Computed values

With HSEsol, we obtain for the (110) surface of MgAgBi (space group F-43m) (7.0 Å film) a vacuum work function of 4.20 eV.

With optB88-vdW, we obtain for a neutral vacant Mo site (VMo) (site 1 of 4) in Mo2S3Se (space group R3m) (36-atom cell, from the pure elements) (remark: doubtful: it includes the strain energy of another functional's geometry) a formation energy E_f of 5.96 eV.

As measured, Sr2CoWO6 (P21/c) has an ordered moment of 2.35 μB (powder, for Co, 4 K, neutron diffraction). With r2SCAN, we obtain for monoclinic double perovskite strontium cobalt tungstate a mean density of states in a window of roughly ±0.4 eV centred on E_F of 0.052 states/eV per atom, a spin polarisation of the electronic states near the Fermi level of -99.61 % and a maximum spin magnetic moment on a single atom of 2.657 μ_B.

Calculations on the (010) surface of Sr3ZnIn (space group Cmcm) (10.8 Å film) with r2SCAN yield a vacuum work function of 2.57 eV.

With HLE17, we obtain for a neutral H vacancy (1-fold site) in K3PdH5 (space group P4/mbm) (36-atom cell) a total magnetic moment per cell of 1 μ_B and a maximum spin magnetic moment on a single atom of 0.359 μ_B.

With r2SCAN+SOC, we obtain for Pt substituting for Si (PtSi) in A15 Nb3Si (1 in 8) a mean density of states in a window of roughly ±0.4 eV centred on E_F of 0.924 states/eV per atom.

With MS0, we obtain for a sheet of PbClI (space group P3m1) (4 layers) (remark: doubtful) an IP of 6.28 eV.

Calculations on a (0001)-oriented film of Co4Fe (about 8 Å thick ({111} on the underlying cubic axes), with Pt for the outermost Co) with rev-vdW-DF2+SOC yield a mean density of states in a window of roughly ±0.2 eV centred on E_F of 1.013 states/eV per atom, a maximum spin magnetic moment on a single atom of 2.475 μ_B and a maximum on-site orbital magnetic moment (absolute value) of 0.096 μ_B.

With r2SCAN, we obtain for Pb2Ga2Au5 (space group C2/m) a heat of formation of -0.13 eV/atom.

Experimentally, undoped CuSiO3 (dehydrated dioptase, R-3) has a band gap of 3.52 eV (powder, 300 K, UV-VIS reflectance). With PBEsol, we obtain for Pd substituting for Cu (PdCu) in copper metasilicate (space group Pmma) (1 in 6) (remark: not the ground state; doubtful: the run may have ended in a false, metastable or unconverged electronic or spin state) a calculated maximum bandgap in the neighbourhood of the Fermi energy of 0.680 eV and a calculated highest occupied to lowest unoccupied eigenvalue gap of 0.021 eV.

With HSE06, we obtain for a (101) slab of Bi4PdRh (space group P4/mmm) (11.6 Å film) a calculated E_g of 0.00 eV.

With r2SCAN, we obtain for neutral antisite La on the Sc sublattice (LaSc) (next to 12 Al, 3 La and 1 Sc) in Al8Sc3La (space group P3m1) (36-atom cell, from the pure elements) a formation energy E_f of 0.01 eV.

With r2SCAN, we obtain for Al6CuNiPt2 (space group P3m1) a mean density of states in a window of roughly ±0.4 eV centred on E_F of 0.193 states/eV per atom.

With LDA, we obtain for the (001) surface of Sr5Se4Te (space group I4/m) (12.6 Å film) (remark: doubtful: it includes the strain energy of another functional's geometry) a surface formation energy of 0.44 J m-2.

With r2SCAN, we obtain for a neutral N vacancy (site 3 of 7) in Sc4GaAl2N7 (space group Cm) (28-atom cell) an average outward displacement of the defect's nearest neighbors of 0.082 Å and a maximum host-atom displacement of 0.243 Å.

With rev-vdW-DF2, we obtain for PdPtSn2S8 (space group P-1) a G_H of 26.57 GPa, a Young's modulus (Voigt–Reuss–Hill average) of 66.47 GPa, a mixing energy relative to PdSnS4 and PtSnS4 in the C2/m structure of 0.112 meV atom⁻¹, a Poisson's ratio ν_H in the Hill approximation of 0.251 and a hole eff. mass (directional harmonic avg.) of 0.509 m_0.

Calculations on a (001) film of Au3In (about 10 Å thick, with Sb for the outermost In) with LDA+SOC (remark: doubtful) yield a mean density of states in a window of roughly ±0.2 eV centred on E_F of 0.344 states/eV per atom.

Calculations on F substituting for O (FO) (site 1 of 2) in InNa5O4 (space group Pmmn) (1 in 16) with PBEsol yield a substitution energy of -0.79 eV.

With LDA, we obtain for a (11-20) slab of Pd3Ge4 (space group R-3m) (5.9 Å film) a vacuum work function of 4.81 eV.

With PBEsol+DMFT, we obtain for a (11-20) slab of NiPdPtFe (space group R3m) (4.0 Å film) a largest screened d-shell local moment in the paramagnetic phase of 2.912 μ_B and a maximum short-time (τ = 0) d-shell moment of 3.026 μ_B.

Calculations on neutral antisite Hf on the Ba sublattice (HfBa) in HfBaAs2 (space group R-3m) (28-atom cell) with HSE06 yield a mean density of states in a window of roughly ±0.4 eV centred on E_F of 0.216 states/eV per atom.

Calculations on Zn substituting for Mn (ZnMn) in AlRuMnTi (space group F-43m) (1 in 8) with PBEsol yield a substitution energy of -0.19 eV.

With r2SCAN, we obtain for a (10-10)-oriented film of SnTi6Sb2 (about 12 Å thick (on the ordered crystal's own axes), with Hf for the outermost Ti) a spin polarisation of the electronic states near the Fermi level of -2.86 % and a maximum spin magnetic moment on a single atom of 0.996 μ_B.

Calculations on Ag2Mg2SrBa (space group Fmm2) with PBEsol yield a calculated E_g of 0.00 eV.